First-principles data

| formula | space group | method | remark | result | lab value |
|---|---|---|---|---|---|
| BiGeSbO6 | P312, trigonal | r2SCAN meta-GGA | - | Fröhlich electron–LO-phonon coupling constant α for the conduction band 1.90; Eb of the large electron polaron 110.5 meV; hole Fröhlich coupling constant α 2.29; Eb of the large hole polaron 134.3 meV; average LO phonon energy 57 meV; clamped-ion dielectric constant ε∞ for polaron modeling 4.63 | - |
| LiAgSn2Te3 | R3m, rhombohedral | HSE06 hybrid DFT | - | theoretical VBM–CBM gap 0.8 eV | - |
| Ni2CrSbO6 | R3, rhombohedral | r2SCAN+U | - | CBM effective mass 0.45 m_e | - |
| brannerite-type MgV2O6 | C2/m, monoclinic | r2SCAN+rVV10 | - | min. optical phonon freq. 173 1/cm; highest zone-centre vibrational frequency including the LO shift 1002 1/cm; total width Δω of the hyperbolic spectral ranges 664 1/cm | - |
| LiGeSbTe | Pmn21 | HSE06 hybrid DFT | - | E_form -0.4 eV per atom | - |
| Ca2Hg2Po | P-3m1, trigonal | r2SCAN, from the Fermi surface | - | mean plasma frequency 2.75 eV | - |
| Na2BiAuCl6 | R3, rhombohedral | r2SCAN meta-GGA | - | mass per unit volume 4.10 g/cm3; formation energy ΔEcp relative to the most competing phases 64 meV/atom; cohesive energy (E_coh) 2.87 eV per atom | - |
| rhombohedral Pb2ScNbO6 | R3m, rhombohedral | HSE06 hybrid DFT | - | theoretical smallest direct band-gap energy Eg,dir 4.05 eV | Pb2ScNbO6 (alloy, Pm-3m): band gap 3.2 eV (optical absorption edge) |
| ScWTcOs | Pmma, orthorhombic | r2SCAN meta-GGA | - | mass per unit volume 13.58 g/cm3; formation energy ΔEcp relative to the most competing phases 21 meV/atom; cohesive energy (E_coh) 6.90 eV per atom; density of states at the Fermi energy 0.24 per eV per atom | - |
| OsOCl2 | Immm, orthorhombic | r2SCAN meta-GGA | - | mass per unit volume 5.95 g/cm3; formation energy ΔEcp relative to the most competing phases -66 meV/atom; cohesive energy (E_coh) 4.24 eV per atom | - |
| MgCoAs | P4/nmm, tetragonal | r2SCAN meta-GGA | - | mean atomic volume 15 Å³ per atom | - |
| NaLuTe2 | R-3m, rhombohedral | r2SCAN+rVV10 | without LO-TO splitting | maximum zone-center phonon frequency (no LO-TO splitting) 165 1/cm | - |
| PaRh6As4 | P-6m2, hexagonal | GGA-PBE | - | mean atomic volume 16 Å³ per atom | - |
| Ca3Ga2N4 | C2/c, monoclinic | r2SCAN meta-GGA | - | electronic dielectric constant 5.69; wavenumber of the lowest optical phonon at the Γ point 117 1/cm; highest zone-centre vibrational frequency including the LO shift 707 1/cm | - |
| KNaAs2H4 | C2, monoclinic | r2SCAN+rVV10 | - | E_form -0.2 eV per atom | - |
| Cs2Na3(CN2)2(N3) | Cm, monoclinic | r2SCAN, of the electrons alone, at long wavelengths | - | refractive index 1.641; double refraction 0.095 | - |
| Ba2Sr3Zn7 | P-62m, hexagonal | r2SCAN meta-GGA | the magnetic order is undecided | net magnetic moment μ 0.0 μ_B/atom | - |
| PuCr2B6 | Immm, orthorhombic | r2SCAN meta-GGA | - | mass per unit volume 8.41 g/cm3; formation energy ΔEcp relative to the most competing phases -42 meV/atom; cohesive energy (E_coh) 5.83 eV per atom; density of states at the Fermi energy 0.33 per eV per atom | - |
| K2Se2 | Cmce | r2SCAN+rVV10 | - | E_form -1.1 eV per atom | - |
| Fe3PtN | Pm-3m, cubic | r2SCAN, from the Fermi surface | - | mean plasma frequency 4.00 eV | - |
| KTlO2 | R-3m | r2SCAN+rVV10 | - | mass per unit volume 7.39 g/cm3; formation energy ΔEcp relative to the most competing phases -149 meV/atom; cohesive energy (E_coh) 3.49 eV per atom | - |
| ZrCuGa | P-6m2, hexagonal | r2SCAN meta-GGA | - | E_form -0.5 eV per atom | - |
| Zn2P2Se6 | C2/m, monoclinic | r2SCAN+rVV10 | - | wavenumber of the lowest optical phonon at the Γ point 45 1/cm; highest zone-centre vibrational frequency including the LO shift 483 1/cm | - |
| Pb3(BO3)2 | R-3c, rhombohedral | r2SCAN meta-GGA | without LO-TO splitting | maximum zone-center phonon frequency (no LO-TO splitting) 1191 1/cm | - |
| RbTe4 | P21/c, monoclinic | r2SCAN, of the electrons alone, at long wavelengths | - | double refraction 0.800; refractive index 3.682 | - |
| SrPdP | P-6m2, hexagonal | r2SCAN meta-GGA | - | mean atomic volume 22 Å³ per atom | - |
| Ga2Te5 | I4/m, tetragonal | r2SCAN+rVV10 | - | electron effective mass for density of states calculations 0.57 m_e; electron effective mass in the lightest direction 0.17 m_e; largest principal value of the conduction-band effective mass tensor 0.26 m_e; energy separation to the next conduction band at the CBM 0.88 eV; hole density-of-states effective mass 2.45 m_e; hole effective mass in the lightest direction 0.35 m_e | - |
| Li2Br3O2(ClO2) | P-1, triclinic | r2SCAN+rVV10 | - | E_form -0.6 eV per atom | - |
| Ti2SnAs | P-6m2 | GGA-PBEsol | - | net magnetic moment μ 0.0 μ_B/atom | - |
| YCu3Ga2 | Cmmm, orthorhombic | isotropic Eliashberg theory in PBEsol | - | superconducting critical temperature Tc from the isotropic Eliashberg equations 0.1 K | - |
| Ta2BSe2 | R-3m | r2SCAN+D4 | - | E_form -0.9 eV per atom | - |
| La2ZnO2I4 | P-4m2 | HSE06 hybrid DFT | - | theoretical VBM–CBM gap 4.0 eV | - |